Within rVV10, C2FNO (P-1, No. 2) is found to have an energy of formation of -0.5 eV/atom.
NiNaO2 (P21/c, No. 14) was studied in optB86b-vdW (remark: doubtful: it includes the strain energy of another functional's geometry), where its energy of formation equals -1.3 eV/atom.
SiSSe (Cc, No. 9) was studied in PBEsol, where its highest zone-centre vibration of the computed cell equals 515.1 cm⁻¹.
Ag2Te (P212121, No. 19) was studied in r²SCAN, where its lattice constant a equals 4.534 Å, its lattice constant b equals 7.556 Å, its lattice constant c equals 8.163 Å, its density equals 8.155 g/cm³, its mean distance to the nearest neighbour equals 2.808 Å and its mean distance from Te to its 6 nearest neighbours equals 2.871 Å. When Ag2Te (hessite, orthorhombic, P21/c) is measured, the density is 8.35 g/cm³ (calculated from X-ray cell).
NbVN2 (Imm2) was studied in HSE06 (remark: doubtful: it includes the strain energy of another functional's geometry), where its energy of formation equals -1.3 eV/atom.
Within r²SCAN, Sn3Ge3S3Te2Se (Cm, No. 8) is found to have a hole mass (harmonic mean over directions) of 0.314 m_e, a highest zone-centre vibration of the computed cell of 223.1 cm⁻¹ and an energy of mixing from SnGeSTe and SnGeSSe in the R3m structure of 0.084 meV/atom.
Ta3Hf2N4 (P-3m1, No. 164) (on the lattice of Hf2Zr3N4) was studied in HSE06, where its density of states within about 0.2 eV of the Fermi level equals 0.284 states/eV per atom.
Al2GaYN4 (Pmm2, No. 25) was studied in PBEsol, where its volume equals 12 Å³/atom.
A15 PtV3 was studied in PET-OMat-S (machine-learned potential), where its volume equals 14 Å³/atom. Measurements on it find a volume of 13.95 Å³/atom (diffraction).
Within HSEsol, Pt5SiAs (P4/mmm, No. 123) (remark: doubtful: the cell is unstable against strain in DFT) is found to have an elastic constant C11 of 250.1 GPa, an elastic constant C12 of 292.7 GPa, an elastic constant C13 of 201.0 GPa, an elastic constant C33 of 310.5 GPa and an elastic constant C44 of 2.54 GPa.
Within r²SCAN, Sc2WC2 (C2/c) is found to have a density of 7.070 g/cm³, a mean distance to the nearest neighbour of 2.129 Å, a lattice constant a of 5.470 Å, a lattice constant b of 9.744 Å, a lattice constant c of 5.486 Å and a β of the conventional cell of 106.9 °.
Al3Ga2InP6 (Pmm2, No. 25) was studied in GFN1-xTB (tight binding), where its volume equals 22 Å³/atom.
Sn3Ba2O8 (C2/m, No. 12) was studied in rigid-ion Morse (force field), where its lowest optical phonon at the zone centre (negative if imaginary) equals 81.81 cm⁻¹.
Ag3SbS2Se2 (C2) was studied in PBEsol, where its shear modulus (Hill average) equals 11.72 GPa, its Young's modulus (Hill average) equals 31.97 GPa, its Poisson's ratio (Hill average) equals 0.364, its longitudinal speed of sound in a polycrystal equals 3.130 km/s, its transverse speed of sound in a polycrystal equals 1.448 km/s and its elastic Debye temperature equals 166.6 K.
Within r²SCAN, TaRu2In (Fm-3m) is found to have a Poisson's ratio (Hill average) of 0.284, a longitudinal speed of sound in a polycrystal of 5.591 km/s, a transverse speed of sound in a polycrystal of 3.071 km/s and an elastic Debye temperature of 405.2 K.
TiCdCu2S2Se2 (C2, No. 5) was studied in PBEsol, where its mean electron mass equals 0.82 m_e.
Within SevenNet-0 (machine-learned potential), HfGe2 (P6222, No. 180) is found to have a volume of 18 Å³/atom. Measurements on HfGe2 (Cmcm) find a volume of 18.03 Å³/atom (diffraction).
Within AM05, CuAgCaSi2 (I-4m2, No. 119) (remark: without LO-TO splitting) is found to have a top optical phonon of 442 cm-1.
ZnMg5Te6 (P-31m, No. 162) (+1% uniaxial strain along [0001]) was studied in r²SCAN (remark: without LO-TO splitting), where its top optical phonon equals 288 cm-1.
Li4CdN2 (R-3m) was studied in PBEsol, where its static permittivity equals 11.
InAgZr2 (Pmmm, No. 47) was studied in PBEsol, where its density of states within about 0.2 eV of the Fermi level equals 0.871 states/eV per atom, its mean Fermi velocity equals 4.350 10⁵ m/s, its shear modulus (Hill average) equals 45.29 GPa, its Young's modulus (Hill average) equals 119.6 GPa, its Drude plasma energy (mean over directions) equals 5.286 eV and its resistivity times mean free path, ρλ (mean over directions) equals 9.339 10⁻¹⁶ Ω m².
Within r²SCAN, SnZr4PN2 (P-6m2, No. 187) is found to have a volume of 16 Å³/atom.
Within PBEsol, MgBa2F6 (I4/mmm, No. 139) is found to have a mean electron mass of 0.66 m_e.
Na2FrAsS4 (I-42m, No. 121) (+2.25% biaxial strain in the (100) plane) was studied in r2SCANh, where its calculated smallest direct gap equals 3.225 eV.